formula  symmetry  method  result  observed
calcium ferrate(IV)  R-3c  HSE  largest absolute integrated magnetization in any Fe atomic sphere 3.51 μB  CaFeO3 (Pnma): ordered moment = 3.5 μB (for Fe, the larger of two Fe moments, in a spiral model, at 15 K, by neutron diffraction, on a powder)
VK2Cs3F9  C2/m  HSE  largest absolute integrated magnetization in any V atomic sphere 0.78 μB  -
Cr3Ta8O24  Pmm2  HSE  largest absolute integrated magnetization in any Cr atomic sphere 2.68 μB  -
KCsF3  P2_1/m  HSE  largest absolute integrated magnetization in any F atomic sphere 0.51 μB  -